Simulation summary

Sc4Pt7Ga6 (Im-3m) was studied in GGA-PBE, where its magnetic moment per atom equals 0.00 μ_B/atom.

Within r²SCAN, Mn3 P2 Sc3 Si1 (P-62m, hexagonal) is found to have a D_calc of 4.66 g cm⁻³, an energy above the convex hull of competing phases of -15 meV/atom, a cohesive energy (E_coh) of 4.68 eV/atom and a Fermi-level density of states of 0.44 per eV per atom.

Experimentally, Fe1 S2 (Pa-3) has a volume of 13.24 Å³/atom (diffraction). Fe1 S2 (R-3m, rhombohedral) (NM calculation) was studied in GGA-PBE, where its average volume per atom equals 15.0 Å3/atom.

Ca2 O4 V1 (Cmce, orthorhombic) (double counting: following, kelvin: 600) was studied in PBEsol+DMFT at 600 K, paramagnetic, where its charge gap of the paramagnetic DMFT solution equals 0.0 eV, its DMFT mass renormalization equals 2.4, its γ_DMFT per f.u. equals 32.3 mJ/(mol K²), its largest PM-state long-lived site magnetic moment along one axis calculated with DMFT equals 0.7 μB and its largest unscreened (instantaneous) local moment along one axis within DMFT equals 1.57 μB.

Hf2 Se4 Sn1 Te1 (P3m1, trigonal) was studied in r2SCAN+rVV10, where its magnetic moment per atom equals 0.00 μ_B/atom.

B4 Ca1 Re2 Ru2 (P-4, tetragonal) was studied in GGA-PBE, where its D_calc equals 9.55 g cm⁻³, its energy above the convex hull of competing phases equals 44 meV/atom, its cohesive energy (E_coh) equals 6.53 eV/atom and its Fermi-level density of states equals 0.38 per eV per atom.

Within HSE06, H4 Li1 Na1 Pd1 (Pmmm, orthorhombic) is found to have an average volume per atom of 11.3 Å3/atom.

Np1 Pd2 Sb2 (I4/mmm, tetragonal) was studied in GGA-PBE, where its site magnetic moment (max.) equals 4.02 μB, its μ_0M equals 0.00 T, its Fermi-level spin polarization magnitude equals 0.0 % and its energy by which FM order is favored over the best competing order equals -7 meV per magnetic atom.